TlInO4H2 (R-3m) was studied in r²SCAN+rVV10, where its volume per atom equals 11 Å³ per atom.

Within r2SCAN, orthorhombic Sc3FeC4 (Immm) is found to have a volume per atom of 11 Å³ per atom. In the lab, it shows a volume of 11.16 Å³/atom (293 K, diffraction).